Computed values

HNiOCl (P6₃mc)
functional: PBEsol
net magnetic moment μ: 0.50 μB/atom

CoFeSrSi₂ (100) surface (I4̄m2), slab thickness = 5.9 Å
functional: HSE06
net magnetic moment μ: 0.73 μB/atom

VMoSe₂Te₂ (Pm)
functional: r2SCAN
net magnetic moment μ: 0.14 μB/atom

CoMo₅Ta₆ (001) surface (Immm), slab thickness = 6.7 Å
functional: optPBE-vdW
net magnetic moment μ: 0.09 μB/atom

Ni₅Ge, slab model of the (100) surface, roughly 11 Å in thickness, outermost Ni sites occupied by Co
functional: HSE06
net magnetic moment μ: 0.87 μB/atom

Cu₂NiCo₃ (Pm)
functional: HSE06
net magnetic moment μ: 1.19 μB/atom

CeSF (001) surface (P4/nmm), slab thickness = 13.8 Å
functional: r2SCAN
net magnetic moment μ: 0.33 μB/atom

PtCo₂Ir (112̄0) surface (R3̄m), slab thickness = 4.0 Å
functional: PBEsol
net magnetic moment μ: 1.07 μB/atom

MnAg₃F₇, slab model of the (010) surface, thickness ≈ 11 Å, indices referred to the ordered cell, Cu substituted for the outermost Ag
functional: vdW-DF2
net magnetic moment μ: 0.27 μB/atom

Rh₄VMg₃ (110) surface (P4/mmm), slab thickness = 6.5 Å
functional: LDA
remark: doubtful
net magnetic moment μ: 0.00 μB/atom

ordered Zr₀.₅Ti₀.₅NbI₆ (C2/m)
functional: MS-B86bl
net magnetic moment μ: 0.05 μB/atom

MnTi₂Te₆ (C2/m), 2D form, 2 layers thick
functional: rVV10
net magnetic moment μ: 0.30 μB/atom

Pb₂RuCaO₆ (P2₁/c)
functional: r2SCAN
net magnetic moment μ: 0.20 μB/atom

Ni₃Rh (111) surface (Pm3̄m), slab thickness = 8.2 Å
functional: LDA
net magnetic moment μ: 0.65 μB/atom

Cu₅V (P2/m)
functional: LAK
net magnetic moment μ: 0.43 μB/atom

Cd₂AgCe (Fm3̄m)
functional: HISS
net magnetic moment μ: 0.26 μB/atom

CuUPO (100) surface (P4/nmm), slab thickness = 7.4 Å
functional: LDA+U
net magnetic moment μ: 0.51 μB/atom

Ti3Ga, (111) film, about 9 Å thick, with Zn for the outermost Ga
functional: PBEsol
net magnetic moment μ: 0.08 μB/atom

Ta2CrS6 (C2/m), sheet, 1 layer
functional: r²SCAN+D3(BJ)
net magnetic moment μ: 0.28 μB/atom

Pb₂RuKO₆ (010) surface (P2₁/c), slab thickness = 6.3 Å
functional: HSE06
net magnetic moment μ: 0.10 μB/atom

SnCuF₆ (P1̄)
functional: HSE06
net magnetic moment μ: 0.12 μB/atom

Sc2Fe3Cu (P63/mmc), (10-10) surface, 4.2 Å film
functional: HSE06
net magnetic moment μ: 1.16 μB/atom

GaMn₂V (Fm3̄m)
functional: BEEF-vdW
remark: doubtful
net magnetic moment μ: 1.00 μB/atom
lab value: saturation moment per atom 0.47 μB (polycrystal, 5 K, magnetometry)

PtMnF₆ (101̄0) surface (R3̄), slab thickness = 7.6 Å
functional: r²SCAN+rVV10
remark: not the ground state
net magnetic moment μ: 0.53 μB/atom